[PET-OMat-S (machine-learned potential)] Nb2CrCN2 in No. 71, -1.5% biaxial strain in the (010) plane: highest zone-centre vibration of the computed cell = 694.5 cm⁻¹, energy relative to the unstrained cell = 6.683 meV/atom, mean in-plane stress, positive in tension = -7.232 GPa
[rigid-ion Morse (force field)] MgAl2O4 spinel in Fd-3m, +0.8% uniaxial strain along [110]: volume = 9.4 Å³/atom [expt.: unstrained MgAl2O4 (Fd-3m): volume = 9.42 Å³/atom (diffraction)]
[PET-MAD-S 1.6 (machine-learned potential)] AlGaAg2O4 in No. 164: bulk modulus = 156 GPa
[r²SCAN] Mo6Ta4TiZr in No. 12: shortest distance from Ta to its first shell of neighbours = 2.767 Å, longest distance from Ta to its first shell of neighbours = 2.805 Å
[PET-MAD-S 1.6+D3(BJ) (machine-learned potential)] TiSn3S3Se5 in P3m1, -0.8% uniaxial strain along [1-100]: energy relative to the unstrained cell = 0.387 meV/atom, uniaxial stress, positive in tension = -0.781 GPa
[HSE] AlYSc3N5 in No. 107: computed smallest direct gap = 1.122 eV
[TPSS] w-BN, +1.5% shear strain between [11-20] and [1-100]: computed band gap = 5.23 eV [expt.: unstrained BN (hexagonal (α-BN), P63/mmc): band gap = 6.0 eV (approximate)]
[PBEsol+SOC] MoTi2TaP4 in No. 25: magnetic moment = 0.08 μB/atom